Simulation summary

Formula; Symmetry; System; Functional; Remark; Result; experiment
Al3GaN3P; #38; V_{P} (q = 0), simulation box of 64 atoms; CAM-B3LYP; -; "calculated largest eigenvalue gap in the neighborhood of the Fermi level 2.995 eV; calculated electronic gap between occupied and empty levels 2.995 eV; total magnetic moment per cell 1 Bohr magnetons; maximum atom-resolved spin moment 0.042 Bohr magnetons"; -
CsMnTe2; P-1; Mg substituting for Mn, 1 in 8; PBE0; doubtful; "calculated largest eigenvalue gap in the neighborhood of the Fermi level 0.767 eV; calculated electronic gap between occupied and empty levels 0.000 eV"; -
LiNb3O8; P21/m; Cd substituting for Li, 1 in 4; MS-PBEl; -; "calculated largest eigenvalue gap in the neighborhood of the Fermi level 2.868 eV; calculated electronic gap between occupied and empty levels 0.000 eV"; undoped LiNb3O8 (P21/c): band gap = 3.76 eV (powder, diffuse reflectance)
Cs2NaBiCl6 (cesium sodium bismuth chloride); #225; Br_{Cl}, substitution level 1/18; HSE; -; "calculated largest eigenvalue gap in the neighborhood of the Fermi level 4.599 eV; calculated electronic gap between occupied and empty levels 4.599 eV"; undoped Cs2NaBiCl6 (Fm-3m): optical gap = 3.1 eV (powder, diffuse reflectance)
CaCoF5; #15; -; M05-2X; not the ground state; "calculated largest eigenvalue gap in the neighborhood of the Fermi level 9.283 eV; calculated electronic gap between occupied and empty levels 9.283 eV; maximum atom-resolved spin moment 3.484 Bohr magnetons"; -
CdHg4Te8Zn3; #35; -; mTASK; -; "calculated largest eigenvalue gap in the neighborhood of the Fermi level 0.871 eV; calculated electronic gap between occupied and empty levels 0.871 eV"; -
Ge3Si2; #15; Ge_{i} (q = 0), simulation box of 50 atoms; r²SCAN; -; "calculated largest eigenvalue gap in the neighborhood of the Fermi level 0.570 eV; calculated electronic gap between occupied and empty levels 0.000 eV"; Si0.4Ge0.6 (alloy, amorphous): optical gap = 1.53 eV (film, hydrogenated (about 10 at.% H), E04 gap (absorption 10^4 cm-1), photothermal deflection spectroscopy)
Br3CsK2; #164; Cs_{K} (q = 0), simulation box of 24 atoms; LDA; -; "calculated largest eigenvalue gap in the neighborhood of the Fermi level 3.961 eV; calculated electronic gap between occupied and empty levels 3.961 eV"; -
LiMnO5P; #2; Si_{P}, substitution level 1/4; HSE; -; "calculated largest eigenvalue gap in the neighborhood of the Fermi level 2.346 eV; calculated electronic gap between occupied and empty levels 2.346 eV; total magnetic moment per cell 1 Bohr magnetons; maximum atom-resolved spin moment 2.600 Bohr magnetons"; -
H6IrMgNa; #216; Na_{Mg} (q = 0), simulation box of 36 atoms; rSCAN; -; "calculated largest eigenvalue gap in the neighborhood of the Fermi level 3.315 eV; calculated electronic gap between occupied and empty levels 0.000 eV"; -
In4S3Te; #6; Se_{Te}, substitution level 1/4; GGA-PBEsol; -; "calculated largest eigenvalue gap in the neighborhood of the Fermi level 0.536 eV; calculated electronic gap between occupied and empty levels 0.536 eV"; -
Cd2Mg2Se3Te; #8; Hg_{Cd} (next to 4 Se), substitution level 1/8; DD-RSH-CAM; -; "calculated largest eigenvalue gap in the neighborhood of the Fermi level 2.294 eV; calculated electronic gap between occupied and empty levels 2.294 eV"; -
GaInSTe; #6; -; r²SCAN; -; "calculated largest eigenvalue gap in the neighborhood of the Fermi level 1.132 eV; calculated electronic gap between occupied and empty levels 1.132 eV"; -
gamma-Ge3N4; Fd-3m; -; r²SCAN; -; "calculated largest eigenvalue gap in the neighborhood of the Fermi level 2.689 eV; calculated electronic gap between occupied and empty levels 2.689 eV"; -
Al3InN4; #65; -; ωB97X; -; "calculated largest eigenvalue gap in the neighborhood of the Fermi level 9.303 eV; calculated electronic gap between occupied and empty levels 9.303 eV"; -
Cu2HgSSiTe3; #8; As_{Te} (site 1 of 2), substitution level 1/12; HSE; -; "calculated largest eigenvalue gap in the neighborhood of the Fermi level 0.728 eV; calculated electronic gap between occupied and empty levels 0.000 eV"; -